Within PBEsol, ordered Cd0.25Zn0.75O (P-4m2) is found to have an electron effective mass m* of 0.08 mₑ.
Within r2SCAN, Au2Hf3Nb3 (R32) is found to have a ρ of 13.29 g/cm³, an average distance from each atom to its closest neighbor of 2.736 Å, an a-axis length of 7.497 Å, a unit cell dimension c of 9.303 Å, an average bond length from Nb to its 14 closest atoms of 3.091 Å and an average bond length from Hf to its 14 closest atoms of 3.099 Å.
Within r2SCAN, Ge4SSeTe2 (R3m) (at 1.5 GPa) is found to have a ΔV/V of -4.387 %.
NbSi (Pnma) was studied in r2SCAN+rVV10 (remark: doubtful: it includes the strain energy of another functional's geometry), where its ΔH_f equals -0.6 eV per atom.
Within r2SCAN+rVV10, Co2GeLaSi (I4mm) is found to have a V/N of 16 Å^3/atom.
Within HISS, Cd3S2Se2Sn (R3m) is found to have a V/N of 22 Å^3/atom.
Within SevenNet-0 (machine-learned potential), ordered TaAs0.5P0.5 (Imm2) is found to have a bulk modulus B_0 of 176 GPa.
Within MS0, NiSc2Zn (P4/mmm) is found to have a near-Fermi-level density of states (DOS, window half-width ≈ 0.2 eV) of 0.591 states/eV per atom.
Within r2SCAN+D3(BJ)+SOC, BaO7Te2Zn (Ama2) (-3% biaxial strain in the (001) plane) is found to have a V/N of 13 Å^3/atom. Experiment gives unstrained BaO7Te2Zn (Ama2) a volume of 14.12 Å³/atom (296 K, diffraction).
InSe2SnZn3 (R-3m) was studied in PET-OMat-S (machine-learned potential), where its bulk modulus B_0 equals 50 GPa.
Within PBEsol, Al2C4Nb3Ti3 (P-3m1) (remark: without LO-TO splitting) is found to have a highest phonon wavenumber at q = 0 (without LO–TO splitting) of 661 1/cm.
Within PBEsol, CoTi2 (I4/mmm) (at 4 GPa) is found to have a lowest ω_opt(Γ) (< 0 if imaginary) of 197.2 1/cm.
Within HSE06, B4FeMn2Re (Pm) is found to have a calculated band gap of 0.0 eV.
Within r2SCAN, F6FeNb (Fm-3m) (remark: doubtful: the run may have ended in a false, metastable or unconverged electronic or spin state) is found to have a calculated band gap of 0.0 eV.
ordered Sn0.5Si0.5S2 (I-4) was studied in PBEsol, where its θ_D^el equals 225.1 K.
Within DD-r2SCANH+SOC, GaSbTe3 (P2_1/m) is found to have a calculated direct band gap of 0.696 eV.